First-principles data

Within PBEsol, TaNbRu₂ (P4/mmm, No. 123) is found to have a D(E) averaged from about 0.2 eV below to about 0.2 eV above EF of 0.841 states/eV per atom, a mean Fermi velocity ⟨vF⟩ of 4.140 10⁵ m/s, a Voigt–Reuss–Hill shear modulus of 91.91 GPa, a Young's modulus E in the Hill approximation of 246.1 GPa, an elastic constant C11 of 438.4 GPa and an elastic constant C12 of 150.5 GPa. Within HSE06@PBE, GaAl₂P₂As (100) (Imm2, No. 44) (11.7 Å thin film) is found to have a theoretical Eg (direct) of 2.117 eV. TiIrSi₂ (010) (Pmc2₁, No. 26) (14.0 Å thin film) was studied in PBE, where its surface energy γ equals 1.52 J m-2. Within r2SCAN, Be₂CdZnTe₂Se₂ (Cm, No. 8) is found to have a volume per atom of 23.9 A^3/atom. Within LDA+U, the (001) surface of TiGe2O6 (C2) (17.6 Å film) is found to have an IP of 8.41 eV. Within PBEsol, CuSn₄ (Ccce, No. 68) is found to have a D(E) averaged from about 0.4 eV below to about 0.4 eV above EF of 0.426 states/eV per atom. Within PBEsol, fluorite-type MgF₂ is found to have a low-frequency dielectric constant of 9.3. In experiments on MgF2 (phase not stated), the static permittivity is 5.5 (at radar frequencies). Within HSE06, a 2D sheet of Bi₂Sb₄Se₉ is found to have an electron affinity of 4.91 eV. InGaS2 (R3m) was studied in LDA (remark: without LO-TO splitting), where its highest optical phonon frequency at Γ equals 332 cm⁻¹. rutile WO₂ (110) (3.5 Å thin film) was studied in PBEsol, where its D(E) averaged from about 0.2 eV below to about 0.2 eV above EF equals 0.581 states/eV per atom. Within LAK, gamma-Si₃N₄ (Fd-3m, No. 227) is found to have a theoretical largest energy gap near the Fermi level of 4.336 eV and a theoretical electronic gap between occupied and empty levels of 4.336 eV. Experiment gives Si3N4 (Fd-3m) a band gap of 4.8 eV (c (cubic)). Within PBEsol, Pb₂CGe (R3m, No. 160) is found to have a lattice parameter a of 4.029 Å, a lattice parameter c of 21.12 Å, a density of 8.373 g/cc, an average nearest-neighbor distance of 2.414 Å and an average distance from Pb to the nearest atom of 2.351 Å. Within PBEsol, the (110) surface of In (Im-3m) (7.9 Å film) is found to have a surface energy γ of 0.39 J m-2. When In (I4/mmm) is measured, the mean surface energy is 0.6 J/m². IrCo (001) (C2/m, No. 12) (8.6 Å thin film) was studied in PBEsol, where its surface energy γ equals 3.38 J m-2. Within PBE, the (11-20) surface of GeSiCSn (R3m) (5.6 Å film) is found to have a work function φ of 4.65 eV. Within HSE06, BaCd2CSe (P3m1) (under -1% of biaxial strain in the (0001) plane (on the ordered crystal's own axes)) is found to have a theoretical largest energy gap near the Fermi level of 0.536 eV and a theoretical electronic gap between occupied and empty levels of 0.536 eV. Within PBE+D3, CaN₂ (100) (I4/mmm, No. 139) (5.4 Å thin film) is found to have a surface energy γ of 0.84 J m-2. Antimony substituting for titanium in tetragonal Zn₂TiO₄ (on 1 of 4 sublattice sites) was studied in r2SCAN, where its lattice parameter a equals 6.045 Å, its lattice parameter c equals 8.475 Å, its average distance from the dopant site to its 6 nearest neighbors equals 1.995 Å and its volumetric strain based on volume per atom equals 2.061 %. Within PBEsol, Li5SbO5 (C2/m) is found to have a lattice parameter a of 9.676 Å, a lattice parameter b of 4.029 Å and a lattice parameter c of 5.805 Å. As measured, it has a = 9.724, b = 3.984, c = 5.792 Å (powder neutron diffraction, on the paper's own axes). CoNi (110) (P4/mmm, No. 123) (5.2 Å thin film) was studied in MEAM (force field), where its surface energy γ equals 2.00 J m-2. Within HSE06, a neutral Al vacancy in ScInAlN3 (P3m1) (24-atom cell) (remark: doubtful: the moment doesn't fit the electron count, so bands are partly filled on this k-mesh) is found to have a theoretical largest energy gap near the Fermi level of 1.542 eV, a theoretical electronic gap between occupied and empty levels of 0.000 eV, a total magnetization of the cell of 1.999 μB and a highest spin moment of any atom of 0.428 μB. A neutral magnesium vacancy (site 1 of 2) in MgZn₂O₃ (P1, No. 1) (supercell size: 24 atoms, reference: pure elements) was studied in PBE+D3(BJ) (remark: doubtful: it includes the strain energy of another functional's geometry), where its defect formation energy equals 8.59 eV. A neutral P-on-Al antisite (next to 1 N) in GaAl3N3P (P3m1) (32-atom cell, from the pure elements) was studied in PET-OMAD-S (machine-learned potential), where its defect formation energy equals 0.78 eV. Within PBEsol, CdZnSe₂ (11-20) (P3m1, No. 156) (8.4 Å thin film) (remark: doubtful: it includes the strain energy of another functional's geometry) is found to have a surface energy γ of 0.29 J m-2. Within LDA, 4H-Ge (10-10) (13.9 Å slab, dangling bonds saturated with H) is found to have an electron affinity of 3.69 eV. The (100) surface of Al3PAs2 (I-4m2) (8.0 Å film) was studied in PBE, where its theoretical energy band gap equals 1.19 eV. Within r2SCAN, AlVC₂ (11-20) (R3m, No. 160) (9.8 Å thin film) is found to have an IP of 4.68 eV. LiBeAs (001) (P4/nmm, No. 129) (12.1 Å thin film) was studied in LDA, where its electron affinity equals 2.31 eV. Within PET-MAD-S 1.6 (machine-learned potential), GeSi₂N₄ (Cc, No. 9) is found to have a ΔEf of -0.85 eV per atom. Within MACE-MPA-0 (machine-learned potential), ThFe₂CSi (Cmcm, No. 63) is found to have a bulk elastic modulus of 151 GPa. Within PBE, ScAlSb₂ (11-20) (R3m, No. 160) (6.7 Å thin film) (remark: doubtful: the cell's symmetry or starting geometry may have kept it from a lower structure) is found to have an IP of 4.67 eV. Within PBE, NbWSi₄ (100) (C2/m, No. 12) (12.1 Å thin film) is found to have a D(E) averaged from about 0.2 eV below to about 0.2 eV above EF of 0.509 states/eV per atom.